ZrGe (zirconium monogermanide) (space group Cmcm) | r2SCAN | volume: 18.8 Å³/atom
CaMg2Sb2 (space group P-3m1) | r2SCAN | volume: 28.5 Å³/atom; vs experiment: volume 28.51 Å³/atom (diffraction)
BaPt3Zn2 (space group P6/mmm) | optB86b-vdW | volume: 18.8 Å³/atom
KBaIn2Nb4O12 (space group R-3m) | r2SCAN | volume: 13.2 Å³/atom